Computed values

At the MACE-MPA-0 (machine-learned potential) level, Hf2FeCu (#123) shows a bulk modulus of 119 GPa.
At the rev-vdW-DF2 level, Sb4Se3 (#166) shows a lattice constant a of 4.166 Å, a lattice constant c of 39.44 Å, a density of 6.083 g/cm³, a mean distance to the nearest neighbour of 2.886 Å, a shortest distance from Sb to its first shell of neighbours of 2.847 Å and a longest distance from Sb to its first shell of neighbours of 3.016 Å.
At the PET-OMAD-S (machine-learned potential) level, In2GaPAs2 (#6) shows an elastic Debye temperature of 265.9 K.
According to rVV10, C30H15IN9 (#1) (at 2 GPa) has a lattice constant a of 6.642 Å, a lattice constant b of 7.198 Å, a lattice constant c of 13.48 Å, a density of 1.793 g/cm³, a mean distance to the nearest neighbour of 1.187 Å and a shortest distance from I to its first shell of neighbours of 2.102 Å. Experimentally, C30H15IN9 (P1) has a = 7.074, b = 7.817, c = 13.842 Å (single crystal, 293 K, single-crystal X-ray diffraction, on the paper's own axes).
At the r²SCAN+D3(BJ) level, strontium indium oxide (#139) shows a bulk modulus of 133 GPa.
According to HSE06, In2Ge3S3Te3 (R3m) has a density of states within about 0.4 eV of the Fermi level of 0.168 states/eV per atom.
At the r²SCAN+SOC level, Hf2Zr2NbN5 (#166) (on the lattice of Hf2Ti2NbN5) (remark: doubtful) shows a density of states within about 0.2 eV of the Fermi level of 0.337 states/eV per atom.
At the r²SCAN level, TaV3Co4Ge4 (#9) shows a density of 9.222 g/cm³, a mean distance to the nearest neighbour of 2.380 Å, a lattice constant a of 7.313 Å, a lattice constant b of 12.19 Å, a lattice constant c of 7.851 Å and a β of the conventional cell of 117.7 °.
At the r²SCAN+D3(BJ) level, 21H-carborundum (#156) (+3% biaxial strain in the (0001) plane) shows a volume of 10.8 Å³ per atom. In the lab, unstrained SiC (24-layer polytype, R3m) shows a volume of 10.37 Å³/atom (diffraction).
According to rev-vdW-DF2, Ga6Al2Se5S3 (#156) (+3% biaxial strain in the (0001) plane) has a volume of 24.7 Å³ per atom.
According to MACE-MPA-0 (machine-learned potential), UNiC2 (P4/nmm) has a volume of 11.0 Å³ per atom.
At the r²SCAN level, Cd2Mn2SeTe3 (#156) shows a mean electron mass of 0.11 electron masses.